Crystal & Space group & System & Method & Remark & Result & measured \\
\hline
Heusler ZrCu2Al & - & - & r2SCAN meta-GGA & - & bulk modulus B 141 GPa & - \\
rhombohedral ordered Mg0.5Cd0.5Se & R3m & on the lattice of MgZnSe2 & PET-OMAD-S (machine-learned potential) & without LO-TO splitting & highest optical phonon frequency at Γ 326 cm⁻¹ & - \\
TiAl3-type NbGa3 & - & - & DFT (PBEsol) & - & lattice parameter along the a axis 3.773 Å; c-axis lattice parameter 8.677 Å; theoretical density 8.120 g/cm^3; avg. NN distance r_NN 2.668 Å & a = 3.793, c = 8.705 Å (293 K, X-ray diffraction) \\
cubic Ba2ZnTeO6 & Fm-3m & - & DFT (PBEsol) & - & lowest zone-center optical phonon frequency (negative if imaginary) 99.05 cm⁻¹; lattice thermal conductivity (κ_xx + κ_yy + κ_zz)/3 at room temperature 3.874 W m-1 K-1; directionally averaged lattice thermal conductivity at room temperature without isotope scattering 3.907 W m-1 K-1 & - \\
B2 MgAu & - & - & DFT (PBEsol) & - & average volume per atom 17 Å³/atom & volume = 17.48 Å³/atom (diffraction) \\
2H-stannic sulfide & P-3m1 & - & DFT-LDA & - & calculated smallest direct gap 1.343 eV & smallest direct gap = 2.88 eV (CdI2 type, single crystal, forbidden direct transitions, optical absorption) \\
magnesium aluminium oxide spinel & Fd-3m & -2% uniaxial strain along [001] & DFT (PBEsol) & without LO-TO splitting & highest optical phonon frequency at Γ 751 cm⁻¹ & unstrained MgAl2O4 (cubic spinel, Fd-3m): highest zone-centre phonon = 768 cm⁻¹ (single crystal, confocal Raman) \\
trigonal In2AlP2As & P3m1 & - & HSE06@PBE & - & calculated band gap 1.8 eV & - \\